## Ru3HgC [Pm-3m], -3% uniaxial strain along [110]
PBE results
volume: 13.7 Å³ per atom

## lead cadmium telluride Pb3CdTe4 [Imma, orthorhombic], biaxially strained by -2.4% in the (100) plane
r2SCAN results
volume: 31.9 Å³ per atom

## manganese zinc telluride MnZnTe2 [Cm, monoclinic], biaxially strained by -0.75% in the (010) plane
MACE-MPA-0 (machine-learned potential) results
volume: 31.1 Å³ per atom

## fluorite-type PtGa2 [Fm-3m]
LAK results
volume: 18.0 Å³ per atom
experimental value: volume 17.21 Å³/atom (diffraction)